hauerite (manganese disulphide) by DFT-PBEsol => lattice parameter a 5.440 Å; vs experimental value: a = 6.089 Å (pyrite, 55 K, high-resolution synchrotron powder XRD)
Na₂Ti₃O₇ (disodium trititanate) (P2₁/m, No. 11) by MACE-MPA-0 (a learned potential that was trained on PBE), at its own relaxed structure and not DFT's => mean atomic volume 12.5 Å³ per atom; vs experimental value: volume = 12.16 Å³/atom (diffraction)
LiI (lithium iodide) (Fm3̄m, No. 225) by rVV10 => C33 38.3 GPa, C44 15.1 GPa, C66 15.1 GPa; vs experimental value: C44 = 13.5 GPa (300 K)
half-Heusler ErPdBi by vdW-DF3-opt2 => mean atomic volume 24.3 Å³ per atom
perovskite europium manganite by PBE+U => formation energy from the elements -2.61 eV/atom
reedmergnerite (NaSi₃BO₈) by SCAN => formation energy from the elements -2.88 eV/atom
B2 RuGa (Pm-3m) by DFT-PBE => formation energy from the elements -0.27 eV/atom; vs experimental value: formation enthalpy = -70.8 kJ/mol (give or take 0.024, by direct synthesis calorimetry)
Mn₃O₄ (manganomanganic oxide) (I4₁/amd, No. 141) by optB86b-vdW, under hydrostatic pressure => K_0 127 GPa; vs experimental value: bulk modulus = 137 GPa (hausmannite, powder, isothermal, K' assumed 4, diamond anvil cell XRD)
zinc-blende mercury(II) selenide by DFT-PBEsol => formation energy from the elements -0.20 eV/atom; vs experimental value: formation enthalpy = -58.6 kJ/mol (sphalerite)
cubic Laves phase ScCo₂ by HSEsol => formation energy from the elements -0.20 eV/atom; vs experimental value: formation enthalpy = -97.5 kJ/mol, or -0.337 eV per atom (give or take 0.022, by direct synthesis calorimetry)
RTP (RTP) by r2SCAN+D4 => mean atomic volume 13.8 Å³ per atom; vs experimental value: volume = 14.00 Å³/atom (diffraction)
double perovskite tricalcium tungstate by HSE06, corrected for spin-orbit coupling => formation energy from the elements -2.84 eV/atom; vs experimental value: formation enthalpy = -2933 kJ/mol, or -3.0399 eV/atom (298 K)
marcasite-type ruthenium diantimonide by r2SCAN+rVV10 => energy of cohesion 4.39 eV/atom
romarchite (tin(II) oxide) by HSE06+D3 => theoretical VBM–CBM gap 0.00 eV; vs experimental value: band gap = 0.7 eV
YAg₂ (I4/mmm, No. 139) by BEEF-vdW => formation energy from the elements -0.32 eV/atom; vs experimental value: formation enthalpy = -79.8 kJ/mol (high-temperature direct synthesis calorimetry)
CaGa₂O₄ (monocalcium gallate) (Pna2₁, No. 33) by B3LYP => theoretical VBM–CBM gap 5.04 eV
Cs₂ZnGe₃S₈ (P2₁/c, No. 14) by DFT-PBE => lattice parameter a 7.380 Å, cell length b 17.218 Å, unit-cell parameter c 15.842 Å, beta 120.55 degrees
chalcopyrite zinc tin diphosphide (I4̄2d, No. 122) by DFT-PBEsol (remark: the highest of several in any direction) => longitudinal optical phonon frequency at the Γ point 351 cm⁻¹
AlB2-type MgB2 (P6/mmm) by B3LYP (remark: without LO-TO splitting) => highest phonon wavenumber at q = 0 (without LO–TO splitting) 736 cm⁻¹
matlockite-type barium chlorofluoride (P4/nmm, No. 129) by DFT-r2SCAN => energy of cohesion 5.04 eV/atom
NaCl-type lanthanum monotelluride by PBE0 => effective isotropic shear modulus μ 21.7 GPa, aggregate Young's modulus 58.1 GPa, Poisson's ratio (polycrystalline average) 0.341, C11 153 GPa, C12 15.4 GPa, C13 15.4 GPa
GdIn₃ (Pm3̄m, No. 221) by LAK (remark: in its own antiferromagnetic order) => magnetization M 0.00 μB/atom
BaV₂O₆·H₂O (P2₁2₁2₁, No. 19) by DFT (LDA) => lattice parameter a 7.230 Å, cell length b 8.847 Å, unit-cell parameter c 9.486 Å
Ni3S2 (R32) by rev-vdW-DF2 => mean atomic volume 13.3 Å³ per atom; vs experimental value: volume = 13.60 Å³/atom (diffraction)
cubic potassium metaniobate by B3LYP => theoretical minimum direct energy gap 3.85 eV
1T-stannic selenide (P3̄m1, No. 164) by BLYP (remark: it relaxed far from the starting structure) => formation energy from the elements -0.25 eV/atom; vs experimental value: formation enthalpy = -120 kJ/mol (298 K, thermochemical tables)
claudetite (arsenious oxide) (P2₁/c, No. 14) by HSEsol => theoretical minimum direct energy gap 5.33 eV; vs experimental value: band gap = 4.0 eV (monoclinic)
β-sodium ferrite by PET-OMATPES (a learned potential that was trained on r2SCAN), at its own relaxed structure and not DFT's => formation energy from the elements -1.69 eV/atom; vs experimental value: formation enthalpy = -698.3 kJ/mol (orthorhombic, 298 K)
antifluorite dimagnesium plumbide by vdW-DF3-opt2 => formation energy from the elements -0.09 eV/atom; vs experimental value: formation enthalpy = -52.72 kJ/mol
iron pyrite (ferrous disulfide) by HSE06+D3 => formation energy from the elements -0.60 eV/atom; vs experimental value: formation enthalpy = -178.2 kJ/mol, or -0.6156 eV/atom (pyrite, 298.15 K)
Cs2HgCl4 (Pnma) by AM05 => lattice parameter a 9.911 Å, cell length b 7.760 Å, unit-cell parameter c 14.144 Å; vs experimental value: a = 9.789, b = 7.541, c = 13.418 Å (diffraction, on the paper's own axes)
hetaerolite (zinc manganese oxide) by DFT-r2SCAN (remark: in its own antiferromagnetic order) => magnetization M 0.00 μB/atom